DFT results

MgPbSSe (P-6m2) | GW (G₀W₀@PBE) | calculated direct band gap: 1.401 eV
MgCdHg2Se4 (P-1) | r2SCAN meta-GGA | harmonic average of the effective mass of holes over crystal directions: 0.823 mₑ
Nb5V2 (I4/mmm), -3.6% biaxial strain in the (001) plane | vdW-DF-cx (remark: doubtful: the average over energy may be far from the value at the Fermi level itself, and can even change the other way) | DOS within ~0.2 eV of EF: 1.465 states/eV per atom
CuP2VS6 (P2/c, #13) | DFT-LDA (remark: not the ground state) | net magnetic moment μ: 0.15 μ_B/atom
AlGaSSe2 (Pmm2, #25) | HSE06 hybrid DFT | calculated VBM–CBM gap: 3.13 eV
Hf4C3S (Cmmm, #65) | DFT (PBEsol) | bulk modulus: 224 GPa
HfV2WO10 (P4, #75), at 5 GPa | r2SCAN meta-GGA | calculated direct band gap: 1.412 eV
Cu2C2N2TeSe (P3m1, #156) | DFT (PBEsol) | harmonic average of the effective mass of holes over crystal directions: 0.413 mₑ | median of the optical transition energies: 4.623 eV
SnGe (P63/mmc) | r2SCAN meta-GGA | formation energy per atom: 0.30 eV per atom
La2Pd4Pt2Si (C2/m, #12) | vdW-DF3-opt2 (remark: doubtful: it includes the strain energy of another functional's geometry) | formation energy per atom: -0.89 eV per atom
AgZn5 (P4/mmm, #123) | HSE12s | DOS within ~0.2 eV of EF: 0.233 states/eV per atom | ΔE (vs. P-62m phase): 47.70 meV per atom
SrO (P63/mmc), +1% biaxial strain in the (11-20) plane | HSE06+BSE | power reflection coefficient at 589 nm: 12.59 % | index of refraction n for 589 nm light: 2.100 [observed: unstrained SrO (Fm-3m): refractive index 1.8695 (at 600 nm)]
HfZr2Ru4Ge2Si2 (Immm, #71) | r2SCAN meta-GGA | volume: 15.9 Å^3/atom
NbCu2Al (P63/mmc) | HSE03 | calculated VBM–CBM gap: 0.00 eV
MoCoIrGe (F-43m) | r2SCAN meta-GGA | elastic modulus C44: 126.0 GPa | Poisson's ratio from the Hill-averaged bulk and shear moduli: 0.354 | vL (polycrystal): 5.417 km s⁻¹ | transverse elastic wave velocity in the polycrystal: 2.577 km s⁻¹ | Debye temperature ΘD from the average sound velocity: 364.2 K
NbW3S7Se (P3m1), -0.75% biaxial strain in the (0001) plane | rev-vdW-DF2 | calculated VBM–CBM gap: 0.00 eV